{"compound": "β-Mg2Si", "method": "HSE06@PBE", "calculated band gap [eV]": 0.62, "experiment": "band gap 0.77 eV (antifluorite, 0 K)"}
{"compound": "monoclinic Ag2Te", "system": "biaxially strained by -1.5% in the (010) plane", "method": "MACE-MPA-0 (machine-learned potential)", "total energy per atom referenced to zero strain [meV/atom]": 2.771, "mean in-plane normal stress in the tension-positive convention [GPa]": -1.286}
{"compound": "β-InSe", "system": "pressure: 2 GPa", "method": "PBE+D4", "remark": "without LO-TO splitting", "highest optical phonon frequency at Γ [cm-1]": 238, "experiment": "InSe (P63/mmc) at ambient pressure: highest zone-centre phonon 227 cm⁻¹ (micro-Raman at room temperature)"}
{"compound": "rhombohedral CdPbSSe", "space_group": "R3m", "system": "biaxially strained by +3% in the (0001) plane", "method": "r2SCAN+rVV10", "(0001) out-of-plane strain [%]": -1.924}